First-principles data

MS2 run on MgZr₃N (Pmmm), under 8 GPa finished: density of states N(E) averaged over approximately EF ± 0.2 eV = 0.574 states/eV per atom
LDA run on CuCd (Pnma) (remark: doubtful) finished: density of states N(E) averaged over approximately EF ± 0.2 eV = 0.284 states/eV per atom
r²SCAN run on WRh (P4/nmm), at the lattice parameters of WAg finished: density of states N(E) averaged over approximately EF ± 0.2 eV = 0.999 states/eV per atom
r²SCAN run on Ti₂SiC (P4/mmm), under uniaxial strain of -1% in the [100] direction finished: density of states N(E) averaged over approximately EF ± 0.2 eV = 0.161 states/eV per atom, mean Fermi velocity ⟨vF⟩ = 4.011 10⁵ m/s, energy relative to the unstrained structure = 1.036 meV/atom, longitudinal stress in uniaxial tension (+) or compression (−) = -2.436 GPa
PBEsol run on LaPtSiN (P4/nmm) finished: density of states N(E) averaged over approximately EF ± 0.2 eV = 0.365 states/eV per atom, Voigt–Reuss–Hill shear modulus = 70.58 GPa, isotropic Young's modulus in the Voigt–Reuss–Hill (VRH) scheme = 184.4 GPa, C11 = 209.9 GPa, C12 = 115.6 GPa, C13 = 120.6 GPa
r²SCAN+rVV10 run on MnFe₂ZnN (P4/mmm), ε_biax = +2% in the (110) plane, all other strains zero finished: density of states N(E) averaged over approximately EF ± 0.2 eV = 0.451 states/eV per atom, spin polarization ratio near the Fermi energy = -67.03 %, largest atomic spin magnetic moment = 3.289 Bohr magnetons, energy relative to the unstrained structure = 10.80 meV/atom, mean in-plane normal stress in the tension-positive convention = 7.227 GPa
rSCAN run on Heusler Co₂FeSi, (001) biaxial strain, ε = +1.5% finished: density of states N(E) averaged over approximately EF ± 0.2 eV = 0.196 states/eV per atom, mean Fermi velocity ⟨vF⟩ = 8.212 10⁵ m/s, spin polarization ratio near the Fermi energy = 47.77 %, largest atomic spin magnetic moment = 3.104 Bohr magnetons [measured: unstrained Co2FeSi (L2_1 full Heusler, Fm-3m): ordered moment = 2.6 μB (for Fe, 300 K, XMCD at L2)]
HSE06 run on SnGe₅ (P3m1) finished: density of states N(E) averaged over approximately EF ± 0.2 eV = 0.015 states/eV per atom
OFR2 run on PdCuAsSe (P4/nmm) finished: density of states N(E) averaged over approximately EF ± 0.2 eV = 0.349 states/eV per atom
r²SCAN run on Ti3Sb (Pm-3m) finished: density of states N(E) averaged over approximately EF ± 0.2 eV = 1.323 states/eV per atom, mean Fermi velocity ⟨vF⟩ = 2.153 10⁵ m/s, free-carrier plasma energy averaged over all directions = 3.651 eV, direction-averaged ρλ = 10.65 10⁻¹⁶ Ω m²
LDA run on B2 RuAl, (110) biaxial strain, ε = +0.5% finished: density of states N(E) averaged over approximately EF ± 0.2 eV = 0.765 states/eV per atom, mean Fermi velocity ⟨vF⟩ = 5.755 10⁵ m/s, free-carrier plasma energy averaged over all directions = 7.939 eV, direction-averaged ρλ = 5.503 10⁻¹⁶ Ω m², energy relative to the unstrained structure = 0.858 meV/atom, mean in-plane normal stress in the tension-positive convention = 2.181 GPa
HSE06 run on V₃Zn (P4/mmm), at the lattice parameters of V₃Al finished: density of states N(E) averaged over approximately EF ± 0.2 eV = 0.617 states/eV per atom, mean Fermi velocity ⟨vF⟩ = 3.613 10⁵ m/s
vdW-DF-C09 run on BaPdGa (P4/nmm) finished: density of states N(E) averaged over approximately EF ± 0.2 eV = 0.665 states/eV per atom
PBEsol run on Sn2GePb5 (Pm), +1.5% biaxial strain in the (001) plane finished: density of states N(E) averaged over approximately EF ± 0.2 eV = 0.235 states/eV per atom, energy relative to the unstrained structure = 3.218 meV/atom, mean in-plane normal stress in the tension-positive convention = 0.884 GPa
optB86b-vdW run on Hf₄RhZn (P4/mmm), ε_biax = +3% in the (001) plane, all other strains zero finished: density of states N(E) averaged over approximately EF ± 0.2 eV = 0.623 states/eV per atom, energy relative to the unstrained structure = 30.20 meV/atom, mean in-plane normal stress in the tension-positive convention = 8.283 GPa
r²SCAN-L run on V₂Os (P3̄m1) finished: density of states N(E) averaged over approximately EF ± 0.2 eV = 0.557 states/eV per atom
LDA run on VRu₂Mg (Fm3̄m), under 10 GPa finished: density of states N(E) averaged over approximately EF ± 0.2 eV = 0.855 states/eV per atom, mean Fermi velocity ⟨vF⟩ = 3.605 10⁵ m/s
HISS run on WP₂ (Cmc2₁) finished: density of states N(E) averaged over approximately EF ± 0.2 eV = 0.131 states/eV per atom
r²SCAN run on MnGa (P213) finished: density of states N(E) averaged over approximately EF ± 0.2 eV = 0.554 states/eV per atom, spin polarization ratio near the Fermi energy = -69.21 %, largest atomic spin magnetic moment = 3.396 Bohr magnetons
HSE06 run on Au₂Ag₃ (R3̄m), at the lattice parameters of Ni₂Ag₃ finished: density of states N(E) averaged over approximately EF ± 0.2 eV = 0.215 states/eV per atom
SOGGA run on La₂Au (P3̄m1) finished: density of states N(E) averaged over approximately EF ± 0.2 eV = 1.143 states/eV per atom, free-carrier plasma energy averaged over all directions = 3.383 eV, ħω_p,ab = 3.251 eV, free-carrier plasma energy in the c direction = 3.632 eV, direction-averaged ρλ = 17.27 10⁻¹⁶ Ω m², bulk resistivity × MFP, basal plane = 18.63 10⁻¹⁶ Ω m²
r²SCAN+D3(BJ)+SOC run on NbRuN₂ (Pmc2₁) finished: density of states N(E) averaged over approximately EF ± 0.2 eV = 0.409 states/eV per atom
r²SCAN+rVV10 run on Sr₂Cd₃O₅ (Cmmm) finished: density of states N(E) averaged over approximately EF ± 0.2 eV = 0.100 states/eV per atom
rMS-RPBEl run on SbGa₂NAs₂ (Imm2) finished: density of states N(E) averaged over approximately EF ± 0.2 eV = 0.309 states/eV per atom